DFT results

Crystal & Symmetry & System & expt. & Theory & Result \\
\hline
ZrNi$_2$Si$_2$ (zirconium nickel silicide) & I4/mmm & +2.4% equibiaxial strain in (001) & unstrained ZrNi2Si2 (I4/mmm): volume 13.61 Å³/atom (diffraction) & HISS & cell volume per atom 13.6 Å^3/atom \\
Ti2V2Ir & I4/mmm & - & - & PBEsol & B$_0$ 197 GPa \\